First-principles data

[AM05+U] GdYN₂ (space group #187), under an applied pressure of 15 GPa: largest atomic spin magnetic moment = 6.869 Bohr magnetons
[PBE] Si₇C₃Ge₄ (space group #160), under biaxial strain of -3% in the (0001) plane, other dimensions fixed: average nearest-neighbor distance ⟨dNN⟩ = 2.089 Å, minimum distance from Ge to its nearest neighbors = 2.267 Å, maximum first-shell bond length around germanium = 2.367 Å
[HSE06@PBE] Cs₂TlBiBr₆ (space group #225), biaxially strained by -0.75% in the (001) plane: calculated minimum direct energy gap = 2.146 eV
[PET-OMat-S (machine-learned potential)] Ni₂Cu₃Al₂ (space group #160): polycrystalline shear modulus in the Voigt-Reuss-Hill approximation = 50.13 GPa, VRH Young's modulus = 133.7 GPa, elastic tensor component C11 = 200.6 GPa, elastic tensor component C12 = 96.68 GPa, elastic tensor component C13 = 88.50 GPa, elastic tensor component C33 = 266.7 GPa
[MACE-MPA-0 (machine-learned potential)] Au5Sn (space group R32), +0.8% biaxial strain in the (10-10) plane: average volume per atom = 19.1 Å3/atom [experiment: unstrained Au5Sn (R32): volume 17.88 Å³/atom (diffraction)]
[PBE] CdHgBr₄, two-dimensional (2D) nanosheet: cell parameter a = 4.096 Å, unit cell dimension b = 7.112 Å, average nearest-neighbor distance ⟨dNN⟩ = 2.834 Å, height difference Δz between the highest and lowest atoms = 3.172 Å, minimum distance from Br to its nearest neighbors = 2.828 Å, maximum first-shell bond length around bromine = 2.880 Å
[PBEsol] YInAl2O6 (space group P-3m1), on the lattice of ScInAl2O6: wavenumber of the lowest-lying optical phonon at the Brillouin zone centre (negative if imaginary) = 101.4 cm⁻¹, average high-frequency dielectric constant = 3.867, orientationally averaged refractive index in the long-wavelength limit = 1.966, birefringence Δn (ne − no) = -0.053
[HSEsol] AlPSe₂Te₂, two-dimensional (2D) nanosheet, lattice fixed to that of AlVSe₂Te₂: calculated energy band gap = 0.00 eV
[LDA] Ta4WTiC6 (space group C2/m), +2.4% biaxial strain in the (100) plane: calculated energy band gap = 0.00 eV
[PBEsol] CdCu₅O₆ (space group #8): net magnetization = 0.07 μ_B/atom
[r²SCAN+D4] NaGaSSe (space group #187): average DOS within approximately ±0.2 eV of the Fermi level = 0.465 states/eV per atom
[PBEsol] TiMoCSn (space group #25): average DOS within approximately ±0.2 eV of the Fermi level = 1.092 states/eV per atom, mean Fermi speed = 2.275 10⁵ m/s
[MACE-MPA-0 (machine-learned potential)] SnGeO₂, two-dimensional (2D) nanosheet, uniaxial strain εxx = -1.2%, x ∥ shortest lattice vector: strain energy = 0.393 meV/atom, in-plane uniaxial stress (+ tensile, − compressive) = -0.334 N/m
[MACE-MPA-0 (machine-learned potential)] germanium selenide (space group #225), lattice fixed to that of SnSe: bulk modulus = 24 GPa [experiment: unstrained GeSe (Pnma): bulk modulus 37.9 GPa]
[PBE+D3(BJ)] MgSnO₂ (space group #99): CBM effective mass = 0.51 m_0
[PBE+SOC] indium nitride: polycrystalline shear modulus in the Voigt-Reuss-Hill approximation = 47.24 GPa, VRH Young's modulus = 123.9 GPa, elastic tensor component C11 = 180.2 GPa, elastic tensor component C12 = 84.07 GPa, elastic tensor component C13 = 69.17 GPa, elastic tensor component C33 = 181.8 GPa [experiment: C12 104 GPa (wurtzite, 300 K); InN (P63mc): C11 225 GPa (film, grazing-incidence inelastic x-ray scattering), C13 108 GPa (film, grazing-incidence inelastic x-ray scattering), C33 265 GPa (film, grazing-incidence inelastic x-ray scattering)]
[r2SCAN] Mn₃WP₂As₂ (space group #6), biaxially strained by +2.4% in the (001) plane: average DOS within approximately ±0.2 eV of the Fermi level = 0.447 states/eV per atom, spin polarization near the Fermi level = 4.72 %, largest atomic spin magnetic moment = 2.673 Bohr magnetons
[MACE-MPA-0 (machine-learned potential)] titanium orthosilicate (space group #5), biaxially strained by +0.5% in the (001) plane: average in-plane normal stress (+ tensile, − compressive) = 0.268 GPa
[PBE+D3(BJ)] BiVS₄ (space group #10), uniaxially strained by +1.5% along [010]: average volume per atom = 20.4 Å3/atom
[PBEsol] PbCl2, sheet: average nearest-neighbor distance ⟨dNN⟩ = 2.893 Å, height difference Δz between the highest and lowest atoms = 2.989 Å, cell parameter a = 4.290 Å, avg. NN distance at the Cl site (3 neighbors) = 2.893 Å
[SCAN] TiNbAl₂ (space group #38) (remark: doubtful: it includes the strain energy of another functional's geometry): heat of formation = -0.41 eV per atom
[PBE] RuIr (space group #166): average DOS within approximately ±0.2 eV of the Fermi level = 0.895 states/eV per atom, mean Fermi speed = 7.061 10⁵ m/s, direction-averaged ωp = 9.941 eV, intraband plasma frequency ωp (E ∥ ab) = 10.10 eV, ħω_p,c = 9.610 eV, direction-averaged ρλ = 3.991 10⁻¹⁶ Ω m²
[LDA] SnGeBi₄Te₈, two-dimensional (2D) nanosheet, uniaxial strain of +3% in the sheet plane, transverse to the shortest primitive vector: electron affinity (EA) = 4.84 eV
[PBE] 2H-gallium arsenide: wavenumber of the lowest-lying optical phonon at the Brillouin zone centre (negative if imaginary) = 54.96 cm⁻¹